First-principles data

## Cs2KGaF6 [Fm-3m]
hybrid DFT (HSE06) results
volume: 18.6 Å³/atom

## HfTeH2 [R3m]
DFT (r2SCAN) results
volume: 13.8 Å³/atom

## Sc₃As₂S [#71], external pressure of 20 GPa
MS-B86bl results
volume: 16.9 Å³/atom

## niobium carbide (NbC) [#38]
DFT-PBEsol results
volume: 11.3 Å³/atom
expt.: NbC (Fm-3m): volume 11.16 Å³/atom (diffraction)

## In4NAs3 [Amm2]
PET-MAD-S 1.6 (machine-learned potential) results
volume: 24.7 Å³/atom

## CaPbSe₂ [#123]
rSCAN results
volume: 28.0 Å³/atom

## BaSrZnSeO₆ [#216]
MACE-MPA-0+D3(BJ) (machine-learned potential) results
volume: 12.5 Å³/atom

## CaYIr₄ [#216]
N12-SX results
volume: 17.9 Å³/atom

## Ni₃Sn [#194], +1.6% (101̄0) biaxial strain
DFT (LDA) results
volume: 12.3 Å³/atom
expt.: unstrained Ni3Sn (P63/mmc): volume 12.89 Å³/atom (diffraction)

## Mg₂CdO₃ [#71]
SevenNet-0 (machine-learned potential) results
volume: 11.1 Å³/atom

## As₂Te₂Se [#11]
MS1 results
volume: 28.5 Å³/atom

## boron nitride (BN) [#216], uniaxial strain ε = +2.4% along [111]
SCAN results
volume: 6.0 Å³/atom
expt.: unstrained BN (F-43m): volume 5.91 Å³/atom (diffraction)

## Cd₃HgSn₄S₄ [#8]
WC results
remark: doubtful: the cells may differ in a second way, such as a distortion that only some of them made, so their differences needn't come from the stated change
volume: 24.2 Å³/atom

## Ba₂SrCu₆Al₃ [#12]
rMS-RPBEl results
volume: 22.8 Å³/atom

## In2Al2GaN4As [Imm2]
DFT-PBEsol results
volume: 14.2 Å³/atom

## lithium peroxide (LiO) [#136], external pressure of 12 GPa
DFT (LDA) results
volume: 7.4 Å³/atom
expt.: LiO (P63/mmc) at ambient pressure: volume 8.47 Å³/atom (diffraction)

## brookite (titanium dioxide), uniaxial strain ε = +0.8% along [001]
DFT (r2SCAN) results
volume: 10.8 Å³/atom
expt.: unstrained TiO2 (Pbca): volume 10.72 Å³/atom (diffraction)

## Sr₂PdPtBi₂ [#7]
hybrid DFT (HSE06) results
volume: 28.7 Å³/atom

## MgSc₂Ru [#123]
vdW-DF3-opt2 results
volume: 19.8 Å³/atom

## Sn₂Si₇Ge [#8]
HSEsol results
volume: 22.5 Å³/atom

## Ga3NAs2 [P3m1]
SevenNet-l3i5 (machine-learned potential) results
volume: 19.4 Å³/atom

## Cs₂SrMg₂S₄ [#12], -1.6% (001) biaxial strain
hybrid DFT (HSE06) results
volume: 29.3 Å³/atom

## Pd2PtSn4 [C2/m]
DFT (r2SCAN) results
volume: 20.7 Å³/atom

## HfTiSnS₆ [#146]
r²SCAN+D3(BJ) results
volume: 21.7 Å³/atom